CaNiSi2 (P63/mmc), -1% uniaxial strain along [0001] by HSE06 -> density of electronic states g(E) within roughly 0.2 eV on either side of the Fermi level 0.246 states/eV per atom, E(ε) − E(0) 0.594 meV per atom, applied uniaxial stress (σ > 0 for tension) -0.739 GPa
AgPd2Zn (Fm-3m), on the lattice of MgPd2Zn by PBEsol -> density of electronic states g(E) within roughly 0.2 eV on either side of the Fermi level 0.197 states/eV per atom, avg. Fermi velocity v_F 9.114 10⁵ m/s
BaAuAg (C2/m), -0.75% uniaxial strain along [100] by r2SCAN -> density of electronic states g(E) within roughly 0.2 eV on either side of the Fermi level 0.372 states/eV per atom, E(ε) − E(0) 0.246 meV per atom, applied uniaxial stress (σ > 0 for tension) -0.357 GPa
Ba4Mg3Zn (P4/mmm), -1.2% biaxial strain in the (001) plane by HSE06 -> density of electronic states g(E) within roughly 0.2 eV on either side of the Fermi level 0.795 states/eV per atom, E(ε) − E(0) 1.433 meV per atom, average in-plane stress (tensile positive) -0.279 GPa
Ca2PdAu3In2 (P3m1), at 1 GPa by r2SCAN+SOC -> density of electronic states g(E) within roughly 0.2 eV on either side of the Fermi level 0.455 states/eV per atom
TiZr7 (Immm) by PBEsol -> density of electronic states g(E) within roughly 0.2 eV on either side of the Fermi level 1.170 states/eV per atom
PuAu5 (P6/mmm) by LDA -> density of electronic states g(E) within roughly 0.2 eV on either side of the Fermi level 2.582 states/eV per atom, spin polarization ratio near the Fermi energy 86.76 %, highest spin magnetic moment among all atomic sites 5.180 Bohr magnetons
NbRu4Mo5 (P4/mmm) by vdW-DF2 -> density of electronic states g(E) within roughly 0.2 eV on either side of the Fermi level 1.259 states/eV per atom
WAl2 (P6422) by mBEEF -> density of electronic states g(E) within roughly 0.2 eV on either side of the Fermi level 0.725 states/eV per atom
La2PdAs2 (P63/mmc) by r2SCAN+rVV10 -> density of electronic states g(E) within roughly 0.2 eV on either side of the Fermi level 0.183 states/eV per atom
Ni2AuSn4 (R-3m), +1.2% biaxial strain in the (11-20) plane by LDA -> density of electronic states g(E) within roughly 0.2 eV on either side of the Fermi level 0.396 states/eV per atom
CoRu2Cu (P4/mmm) by r2SCAN -> density of electronic states g(E) within roughly 0.2 eV on either side of the Fermi level 1.165 states/eV per atom, avg. Fermi velocity v_F 3.346 10⁵ m/s, spin polarization ratio near the Fermi energy 13.58 %, G_H 87.28 GPa, isotropic Young's modulus in the Voigt–Reuss–Hill (VRH) scheme 228.9 GPa, second-order elastic constant C11 291.6 GPa
Cr3Nb7 (C2/m) by r2SCAN -> density of electronic states g(E) within roughly 0.2 eV on either side of the Fermi level 1.003 states/eV per atom
Co3Ga (I4/mmm), on the lattice of Rh3Ga by PBEsol -> density of electronic states g(E) within roughly 0.2 eV on either side of the Fermi level 1.822 states/eV per atom, avg. Fermi velocity v_F 1.764 10⁵ m/s, spin polarization ratio near the Fermi energy -78.23 %, highest spin magnetic moment among all atomic sites 1.734 Bohr magnetons
Sc2Ni3MnGe4 (P-4m2), on the lattice of Y2Ni3MnGe4 by r2SCAN -> density of electronic states g(E) within roughly 0.2 eV on either side of the Fermi level 0.494 states/eV per atom, spin polarization ratio near the Fermi energy 0.54 %, highest spin magnetic moment among all atomic sites 3.621 Bohr magnetons
Hf4SnBN4 (I4/m) by LDA -> density of electronic states g(E) within roughly 0.2 eV on either side of the Fermi level 0.266 states/eV per atom
WCo2 (C2/m) by PBEsol -> density of electronic states g(E) within roughly 0.2 eV on either side of the Fermi level 1.100 states/eV per atom
Ni2Se3 (R-3) by r2SCAN -> density of electronic states g(E) within roughly 0.2 eV on either side of the Fermi level 0.575 states/eV per atom
VTaFe4 (F-43m) by LDA (VWN) (remark: doubtful) -> density of electronic states g(E) within roughly 0.2 eV on either side of the Fermi level 1.619 states/eV per atom, spin polarization ratio near the Fermi energy -13.68 %, highest spin magnetic moment among all atomic sites 1.393 Bohr magnetons
Mo2As2P (Cm) by r2SCAN+SOC -> density of electronic states g(E) within roughly 0.2 eV on either side of the Fermi level 0.263 states/eV per atom
CaMn2Sb2 (P-3m1), +3% biaxial strain in the (0001) plane by r2SCAN (remark: not the ground state) -> density of electronic states g(E) within roughly 0.2 eV on either side of the Fermi level 0.544 states/eV per atom, spin polarization ratio near the Fermi energy -13.11 %, highest spin magnetic moment among all atomic sites 4.073 Bohr magnetons [experiment: CaMn2Sb2 (P-3m1): ordered moment 3.38 μB (for Mn, by neutron diffraction, on a powder, where another study found 2.8 μB)]
YPd2Sn2 (I4/mmm) by LDA -> density of electronic states g(E) within roughly 0.2 eV on either side of the Fermi level 0.537 states/eV per atom
TaPd (P4/nmm), +1% uniaxial strain along [100] by r2SCAN -> density of electronic states g(E) within roughly 0.2 eV on either side of the Fermi level 0.508 states/eV per atom, avg. Fermi velocity v_F 4.744 10⁵ m/s, E(ε) − E(0) 0.513 meV per atom, applied uniaxial stress (σ > 0 for tension) 1.062 GPa
Cr4NiGaC2 (P-6m2) by LDA -> density of electronic states g(E) within roughly 0.2 eV on either side of the Fermi level 1.058 states/eV per atom
Y4SnWS2 (P2/m) by PBEsol (remark: doubtful: it relaxed to a cell whose proportions differ from the given one's by over 8%) -> density of electronic states g(E) within roughly 0.2 eV on either side of the Fermi level 0.659 states/eV per atom, G_H 33.93 GPa, isotropic Young's modulus in the Voigt–Reuss–Hill (VRH) scheme 89.85 GPa, isotropic Poisson ratio (VRH) 0.324, polycrystalline P-wave velocity 4.445 km s⁻¹, shear sound speed (polycrystalline) 2.268 km s⁻¹
La3Au2Ga2 (C2/m) by r2SCAN+SOC -> density of electronic states g(E) within roughly 0.2 eV on either side of the Fermi level 0.692 states/eV per atom
K2NiCoH6 (P-3m1) by rev-vdW-DF2+SOC -> density of electronic states g(E) within roughly 0.2 eV on either side of the Fermi level 0.346 states/eV per atom, highest spin magnetic moment among all atomic sites 0.685 Bohr magnetons, max. abs. orbital moment on a single atom 0.091 Bohr magnetons
cherepanovite (RhAs), -1.6% uniaxial strain along [001] by PBEsol -> density of electronic states g(E) within roughly 0.2 eV on either side of the Fermi level 0.475 states/eV per atom, E(ε) − E(0) 1.929 meV per atom, applied uniaxial stress (σ > 0 for tension) -2.465 GPa
Hf3SSe2Te3 (P3m1), -1.6% biaxial strain in the (0001) plane by HSE06 -> density of electronic states g(E) within roughly 0.2 eV on either side of the Fermi level 0.137 states/eV per atom
CoAl2Sn2 (C2/m) by HSE06 -> density of electronic states g(E) within roughly 0.2 eV on either side of the Fermi level 0.299 states/eV per atom
PbSnBi2 (I-42d) by HSE06 -> density of electronic states g(E) within roughly 0.2 eV on either side of the Fermi level 0.523 states/eV per atom
V6PdPt (Pm-3), on the lattice of Ta6PdPt by PBEsol -> density of electronic states g(E) within roughly 0.2 eV on either side of the Fermi level 1.834 states/eV per atom